Computed values

hybrid DFT (HSE06) gives In2SnSe in I-42d, #122 (remark: without spin-orbit coupling) a calculated band gap of 0.12 eV.

hybrid DFT (HSE06) gives rhombohedral Bi2Se3 in R-3m, #166 a calculated band gap of 0.82 eV. As measured, Bi2Se3 (R-3m) has a band gap of 0.27 eV (tetradymite, 298 K).

hybrid DFT (HSE06) gives RbCu3S2 in P-3m1, #164 a calculated band gap of 2.49 eV.

DFT (r2SCAN) predicts that K3VSe4 in I-42m, #121 has a calculated band gap of 1.65 eV.

hybrid DFT (HSE06) predicts that Ba2LaNbO6 in C2/m has a calculated band gap of 4.60 eV.

hybrid DFT (HSE06) gives La4Zn3O9 in Pnma, #62 a calculated band gap of 3.43 eV.

GW (G0W0@r²SCAN) gives Bi3SbO7 in P-1, #2 (start: r²SCAN) a calculated band gap of 3.99 eV. In experiments on it, the band gap is 2.71 eV (powder, UV-vis diffuse reflectance).

HSE06+D3 gives HgGeB4C16N16 in P-3m1 a calculated band gap of 5.17 eV.

DFT (r2SCAN) predicts that RaSiO3 in P212121 has a calculated band gap of 4.78 eV.

r²SCAN+rVV10 predicts that Ba2PtO3 in Immm, #71 has a calculated band gap of 0.36 eV.

DD-RSH-CAM with spin-orbit coupling predicts that monoclinic Cd3TeO6 has a calculated band gap of 3.49 eV.

hybrid DFT (HSE06) predicts that Ca3AlSb3 in Pnma, #62 has a calculated band gap of 0.77 eV. When Ca3AlSb3 (Pnma) is measured, the band gap is 0.65 eV.

DD-r²SCANH with spin-orbit coupling predicts that Sr3Sb2O8 in R-3m has a calculated band gap of 6.06 eV.

r²SCANh gives Hg2CdTe3 in Cc, #9 a calculated band gap of 0.49 eV.

hybrid DFT (HSE06) gives SrYAl3O7 in Cmm2, #35 a calculated band gap of 5.96 eV.

DFT (r2SCAN) predicts that LiCo3O6 in C2/m has a calculated band gap of 0.44 eV.

HSEsol gives Cu8Mg4Ge4Te15Cl in Cm, #8 a calculated band gap of 0.44 eV.

r²SCANh gives Mg32C15Sb in Im-3m a calculated band gap of 0.00 eV.

DFT (r2SCAN) gives ordered Rb0.25Na0.75Li3GeO4 in I4/m, #87 a calculated band gap of 4.67 eV.

r²SCAN+D4 gives 1T-SiTe2 a calculated band gap of 0.00 eV.

hybrid DFT (HSE06) gives As2O3 in P2_1, #4 a calculated band gap of 4.31 eV. In experiments on As2O3 (monoclinic, P21/c), the band gap is 4.0 eV.

r²SCAN+rVV10 gives InGe in F-43m a calculated band gap of 0.00 eV.

hybrid DFT (HSE06) predicts that Ba2(O2)F2 in C2/m, #12 has a calculated band gap of 4.95 eV.

DD-r²SCANH with spin-orbit coupling predicts that sillenite Bi12GeO20 has a calculated band gap of 3.76 eV. When it is measured, the band gap is 3.2 eV.

hybrid DFT (HSE06) gives SrNdAlO4 in I4mm, #107 (remark: 4f levels left out) a calculated band gap of 4.81 eV.

HSEsol gives wurtzite-derived Mg2SbN3 a calculated band gap of 2.79 eV.

hybrid DFT (HSE06) predicts that LiMg6CrO8 in Fm-3m, #225 has a calculated band gap of 5.41 eV.

DD-r²SCANH with spin-orbit coupling predicts that ZnBeO2 in Pna2_1, #33 has a calculated band gap of 6.19 eV.

DD-RSH-CAM with spin-orbit coupling gives Ga2Se5 in C2/m, #12 a calculated band gap of 1.87 eV.

r²SCAN0 gives Sr26LuO27 in Fm-3m, #225 a calculated band gap of 0.00 eV.

hybrid DFT (HSE06) gives HgZr(AsO4)2 in C2/m, #12 a calculated band gap of 4.63 eV.

hybrid DFT (HSE06) gives chalcopyrite BeSnP2 a calculated band gap of 1.64 eV.